Computed values

crystal  space group  case  theory  remark  result  measured
RbAuC2N2  R-3  +0.8% biaxial strain in the (0001) plane  revPBE  -  energy relative to the unstrained structure 0.108 meV/atom; mean in-plane stress (negative in compression) 0.071 GPa  -
tetragonal LiCdH₂ (lithium cadmium hydride)  P4/mmm  at 5 GPa  r2SCAN  -  theoretical band gap Eg 0.00 eV  -
monoclinic Cs₂Ge₂Cl₃Br₃  Cm  +1.2% biaxial strain in the (001) plane  SevenNet-0 (machine-learned potential)  -  energy relative to the unstrained structure 0.478 meV/atom; mean in-plane stress (negative in compression) 0.169 GPa  -
hexagonal InGaSSe  P6̄m2  -  rVV10  -  theoretical min. direct gap 0.487 eV  -
tetragonal intermetallic MnFePb₄  I422  -  MACE-MPA-0 (machine-learned potential)  -  Hill shear modulus 19.31 GPa; Young's modulus E in the Hill approximation 51.70 GPa; C11 82.68 GPa; C12 39.11 GPa; C13 40.41 GPa; C33 75.57 GPa  -
tetragonal intermetallic RuNiAl₂  P4/mmm  -1.6% biaxial strain in the (001) plane  PBEsol  -  atomic volume 12.4 Å3/atom  -
monoclinic TlVOF₄  P2₁/c  -  r2SCAN  -  net magnetic moment μ 0.00 Bohr magnetons per atom  -
trigonal InAlN₂ (indium aluminum nitride)  P3m1  -  AM05  -  hole effective mass mh* harmonically averaged over directions 0.393 m0  -
monoclinic Mg₂GeSiN₄  Pc  +1% uniaxial strain along [100]  LDA  -  atomic volume 11.0 Å3/atom  -
cubic NaSb (sodium antimonide)  Fd3̄m  -  PBEsol  -  ΔEf -0.17 eV per atom  NaSb (P21/c): formation enthalpy = -66.2 kJ/mol
cubic Tl₂SnCl₆ (thallium tin chloride)  Fm3̄m  -  LDA  -  atomic volume 24.1 Å3/atom  volume = 27.53 Å³/atom (diffraction)
tetragonal Ba₂TiRuO₆ (barium titanium ruthenium oxide)  P4/mmm  -0.5% biaxial strain in the (001) plane  PBE  -  atomic volume 13.0 Å3/atom  -
SnGe  R-3m  -  PBEsol  -  electronic DOS g(EF) 0.177 states/eV per atom  -
orthorhombic Sn₂SSe  Amm2  -  LDA  doubtful: it includes the strain energy of another functional's geometry  ΔEf -0.47 eV per atom  -
2H-CuAlO2  P63/mmc  +1.2% biaxial strain in the (0001) plane  PBEsol  without LO-TO splitting  highest phonon wavenumber at q = 0 (without LO–TO splitting) 820 cm⁻¹  unstrained CuAlO2 (delafossite 3R, R-3m): highest zone-centre phonon = 773 cm⁻¹ (powder, 300 K, Raman spectroscopy)
2H-WSe2  P63/mmc  -  r2SCAN+rVV10  -  softest optical mode frequency at q = 0 (negative if unstable) 21.73 cm⁻¹  -
monoclinic GaAlSe₃ (gallium aluminum selenide)  C2/m  at 0.5 GPa  HSE06@PBE  -  theoretical min. direct gap 0.958 eV  -
cuprite (Cu₂O)  -  -3% uniaxial strain along [111]  PBE+D3  -  energy relative to the unstrained structure 0.351 meV/atom; uniaxial normal stress (compression negative) -0.249 GPa  -
tetragonal Pb₂FeNbO₆ (lead iron niobium oxide)  P4/mmm  -1% uniaxial strain along [001]  PBE  not the ground state  avg. transverse strain εT 0.231 %  -
orthorhombic ScCr₂C₂ (scandium chromium carbide)  Fddd  -  PBE  -  maximum spin magnetic moment on a single atom 0.000 μ_B  -
tetragonal K₂MgH₄ (potassium magnesium hydride)  I4/mmm  +2.4% biaxial strain in the (001) plane  PBEsol  without LO-TO splitting  highest phonon wavenumber at q = 0 (without LO–TO splitting) 1082 cm⁻¹  -
Ti₂Sn₂SSe₇  -  sheet, on the lattice of Zr2Sn2SSe7  PBE  -  theoretical band gap Eg 0.00 eV  -
rhombohedral intermetallic IrCo  R3̄m  -0.5% biaxial strain in the (0001) plane  PBEsol  -  strain component in the direction normal to (0001) 0.246 %  -
NiSnO₂Cl₂  -  sheet, +0.75% uniaxial strain along a shortest lattice vector  revPBE  doubtful  vacuum work function 4.95 eV  -
trigonal intermetallic RhIr₂  P3̄m1  -  PBE  -  electronic DOS in a window of about ±0.2 eV centered on the Fermi energy 1.041 states/eV per atom; average band velocity magnitude at EF 6.033 10⁵ m/s  -
monoclinic PbCd₃S₂Se₂  Cm  -  PBEsol  -  a 15.77 Å; b-axis lattice constant 4.252 Å; unit-cell parameter c 7.454 Å; volumetric mass density 5.579 g/cm^3; average nearest-neighbour interatomic distance 2.607 Å; lattice parameter β (conventional cell) 114.1 degrees  -
rhombohedral intermetallic NiAu  R3̄m  -  PBE  -  electronic DOS in a window of about ±0.2 eV centered on the Fermi energy 1.270 states/eV per atom; average band velocity magnitude at EF 2.890 10⁵ m/s; degree of spin polarisation around EF -66.89 %; maximum spin magnetic moment on a single atom 0.442 μ_B  -
tetragonal InGa₄Sb₅ (indium gallium antimonide)  I4̄  -  MACE-MPA-0 (machine-learned potential)  without LO-TO splitting  highest phonon wavenumber at q = 0 (without LO–TO splitting) 198 cm⁻¹  -
trigonal AlBP₂  P3̄m1  -  PBEsol+D3(BJ)  -  electronic DOS in a window of about ±0.2 eV centered on the Fermi energy 0.315 states/eV per atom  -
tetragonal VMnN (vanadium manganese nitride)  I4̄m2  -  MACE-MPA-0 (machine-learned potential)  -  C44 67.75 GPa; Voigt-Reuss-Hill Poisson ratio ν_VRH 0.185; polycrystalline longitudinal elastic wave velocity vl 5.328 km/s; shear sound speed (polycrystalline) 3.312 km/s; Debye temperature ΘD from the average sound velocity 506.6 K  -
monoclinic Sc₂TaVAl₂As₂  Pm  at 6 GPa  PBEsol  -  first-shell V bond distance (max.) 2.830 Å; relative volume change -4.375 %  -
Ti9Nb  P-6m2  -  PBEsol  -  electronic DOS in a window of about ±0.2 eV centered on the Fermi energy 1.242 states/eV per atom  -